Calculated properties

Task: estimate the rev-vdW-DF2 result for PdO2(0001) (space group P-3m1).
Answer: E_surf 0.17 J/m²

Q: What does PBEsol give for V2CrB6 (space group P6/mmm)?
A: The formation energy per atom is -0.66 eV/atom.

Task: estimate the DFT code (PBEsol) result for Ru: the Ru(0001) surface with 1 N, 1 O, 1 Ru and 1 H added, structure c49d91.
Answer: energy relative to the starting structure -0.38 eV

Q: What does r²SCAN give for PbCu2O2 (space group C2/c)?
A: The formation energy per atom is -0.79 eV/atom.

Task: estimate the r2SCAN+rVV10 result for NaHf3Pd4Pt (space group P4/nmm).
Answer: net magnetic moment μ 0.00 μ_B/atom

Task: estimate the PBE result for BaCe4Rh5 (space group Cmcm).
Answer: formation energy per atom -0.63 eV/atom

Q: What does r²SCAN give for BaTiGe3O9 (space group P-6c2)?
A: The mass density is 4.42 g/cm^3, the signed distance to the hull of all other phases (positive above) is 17 meV/atom and the atomisation energy per atom is 5.54 eV/atom.

Task: estimate the r²SCAN result for KCu2NbS4 (space group Ama2).
Answer: atomic volume 23.6 Å3/atom

Task: estimate the r2SCAN+rVV10 result for Li2SnF6 (space group P-31m).
Answer: electron effective mass m* 0.81 mₑ

Task: estimate the HSE06+D3 result for BN (space group P6_3/mmc).
Answer: atomic volume 9.5 Å3/atom
Measurements on it find a volume of 9.04 Å³/atom (diffraction).

Q: What does HSE06 give for Tl2BiCu3Se4 (space group P2_1/m)?
A: The calculated electronic band gap is 0.67 eV.

Task: estimate the r2SCAN+rVV10 result for Li2B3N3Te (space group P321).
Answer: mass density 2.82 g/cm^3, signed distance to the hull of all other phases (positive above) 81 meV/atom and atomisation energy per atom 5.59 eV/atom

Task: estimate the r2SCAN+rVV10 result for RbLi2Sb(111) (space group Fm-3m).
Answer: E_surf 0.30 J/m²

Q: What does VASP (PBEsol) give for Be-doped GaAs (10^15.4 cm⁻³) grown at 480 °C with an anion share of 0.8?
A: The log₁₀(p/cm⁻³) is 16.42, the log10 dopant solubility [cm^-3] is 20.40 and the μ − μ_sat is -1.15 eV.

Task: estimate the optB86b-vdW result for Y2SnI2 (space group R-3m).
Answer: mass density 5.31 g/cm^3 and D(E_F) 0.178 per eV per atom

Q: What does r²SCAN give for an interstitial oxygen atom in TiCoGe (space group P-62m)?
A: The binding energy of a single interstitial O atom is 1.95 eV, the volume occupied by a single inserted O atom is 7.7 Å3 and the difference in total cell magnetic moment (with minus without one interstitial O atom) is 0.00 μ_B.

Q: What does r²SCAN give for LaZr2W3Os3 (space group P-3m1)?
A: The mass density is 14.43 g/cm^3, the atomisation energy per atom is 7.19 eV/atom and the D(E_F) is 0.844 per eV per atom.

Task: estimate the HSE06 result for Ba2SiSe4 (space group P2_1/m).
Answer: calculated electronic band gap 3.25 eV

Q: What does r²SCAN give for B2 MgHg(110)?
A: The vacuum work function is 4.02 eV.

Q: What does r²SCAN give for ErTaOs2 (space group P4/mmm) (remark: 4f moments left out)?
A: The net magnetic moment μ is 0.00 μ_B/atom.

Q: What does our DFT code (r2SCAN) give for 10^20.45 cm⁻³ Ga-doped germanium grown at a temperature of 900 °C?
A: The log₁₀(p/cm⁻³) is 20.45 and the log10 dopant solubility [cm^-3] is 20.94.

Task: estimate the r²SCAN result for Sc2Ni2PbBi(001) (space group P-4m2) (remark: on the Ni side of (001), nearest to Ni).
Answer: r²SCAN co-adsorption energy of adjacent CH4 fragments -0.60 eV

Task: estimate the VASP (PBEsol) result for dissolved hydrogen in copper containing 100 parts per million yttrium at 260 °C.
Answer: E_m 0.410 eV, trap-site binding energy 0.0880 eV and decimal logarithm of the apparent diffusion coefficient in square metres per second -10.16

Q: What does r²SCAN give for YBi2TcO8 (space group C2/m)?
A: The net magnetic moment μ is 0.00 μ_B/atom.